Computed values

Crystal, Space group, System, Theory, Remark, Result, expt.
MgBe2SeS2, Cc, -, optB86b-vdW, -, E_form -1.18 eV atom⁻¹, -
CsK2Au3, P4/mmm, -, r2SCAN, -, E_form -0.33 eV atom⁻¹, -
VNi2Zn, P4/mmm, -, PBEsol+DMFT, -, largest screened d-shell local moment in the paramagnetic phase 0.340 μ_B; largest instantaneous d-shell magnetic moment 1.935 μ_B; quasiparticle mass enhancement 1.418, -
MgB2GeO6, R-3, +3% isotropic strain within the (11-20) plane, r2SCAN, without LO-TO splitting, highest phonon wavenumber at q = 0 (without LO–TO splitting) 1239 cm⁻¹, -
Sc3ZnAl2, P4/mmm, -, r2SCAN, -, V/N 19.0 Å3/atom, -
h-BN, P63/mmc, +3% shear strain between [0001] and [1-100], DD-PBE0, -, calculated band gap 6.34 eV, "unstrained BN (hexagonal, P63/mmc): band gap = 6.4 eV (approximate)"
Mg4SiGe, R-3m, -, r2SCAN, -, calculated band gap 0.42 eV, -
In4SnO8, C2/m, -, DD-RSH-CAM, -, calculated smallest direct gap 4.145 eV, -
CsLi2N, P1, -, PBEsol+SOC, -, average electron effective mass 0.23 mₑ, -
BaMgCd, P-6m2, -, PBEsol, -, DOS near EF (about ±0.2 eV) 0.811 states/eV per atom; mean carrier speed at the Fermi energy 4.195 10⁵ m/s; arithmetic mean of the Voigt and Reuss shear moduli 10.94 GPa; Hill Young's modulus EH 28.06 GPa; stiffness matrix element C11 53.04 GPa; stiffness matrix element C12 23.00 GPa, -
LaBiO2Te, I4mm, -, MACE-MPA-0+D3(BJ) (machine-learned potential), -, V/N 20.9 Å3/atom, -
Mg2SeTe, R-3m, -, LDA, -, average electron effective mass 0.24 mₑ, -
GeSi7, Pmm2, "under uniaxial strain of +3% in the [001] direction, other dimensions fixed", GAM, -, E(ε) − E(0) 8.127 meV per atom; uniaxial stress (tension positive) 4.707 GPa, -
Ti3PtS3Se5, P3m1, -, r2SCAN+rVV10, -, V/N 21.1 Å3/atom, -
hexagonal LiO, P6_3/mmc, +0.8% isotropic strain within the (10-10) plane, r2SCAN, -, V/N 8.0 Å3/atom, unstrained LiO (P63/mmc): volume = 8.37 Å³/atom (diffraction)
Pb2Si3Ge5, R3m, -, PBEsol, -, E_form 0.21 eV atom⁻¹, -
RbKAg2Te2, P-3m1, -, MACE-MPA-0 (machine-learned potential), without LO-TO splitting, highest phonon wavenumber at q = 0 (without LO–TO splitting) 136 cm⁻¹, -
AuSbTe, C2/c, -, r2SCAN, -, hole conductivity effective mass (directional harmonic mean) 0.207 mₑ, -
Ta3TiW2C3, P3m1, -, HISS, -, calculated band gap 0.00 eV, -
Sr6SnO8, Fm-3m, -, LDA, -, calculated band gap 2.28 eV, -
AsSI, P21/m, -, PBEsol+D3(BJ), doubtful: the cell is unstable against strain in DFT, bulk modulus K 27 GPa, -
Mg2ZnBN3, P63/mmc, -, PBEsol, -, bulk modulus K 117 GPa, -
Ga2PbTe4, C2/m, -, HSE06, doubtful, calculated smallest direct gap 0.510 eV, -
TaS2, R-3m, -, vdW-DF-cx, -, V/N 19.0 Å3/atom, TaS2 (Fmm2): volume = 35.06 Å³/atom (diffraction)
Mg2Mn3O8, P63mc, -, r2SCAN0, -, magnetic moment 0.69 Bohr magnetons per atom, -
RuRh2Pt, P4/mmm, -, HSE12s, -, calculated band gap 0.00 eV, -
Ga2AlPAs2, P3m1, -, PET-OMat-S (machine-learned potential), -, minimum optical phonon frequency ω_min at the Γ point (imaginary modes negative) 53.85 cm⁻¹; direction-averaged lattice contribution to the thermal conductivity at 300 K 28.76 W/(m K); κL perpendicular to c at 300 K 31.64 W/(m K); κph ∥ c at 300 K 23.01 W/(m K); average κL at 300 K (isotopically pure) 29.20 W/(m K), -
SrHfCu4Al2, P-6m2, -, r2SCAN+SOC, -, V/N 17.7 Å3/atom, -
tetragonal scheelite BiVO4, I41/a, +1.5% biaxial strain in the (110) plane, PBEsol, without LO-TO splitting, highest phonon wavenumber at q = 0 (without LO–TO splitting) 804 cm⁻¹, "unstrained BiVO4 (monoclinic scheelite (clinobisvanite), C2/c): highest zone-centre phonon = 826 cm⁻¹ (powder, Raman spectroscopy)"
AlGa3Sb3P, R3m, -, PBEsol, -, bulk modulus K 58 GPa, -
BaMg2Cu2, Fmmm, -, revTPSS, -, DOS near EF (about ±0.4 eV) 0.570 states/eV per atom, -
Cs2ThBr5I, I4mm, -, vdW-DF-cx, -, calculated band gap 3.71 eV, -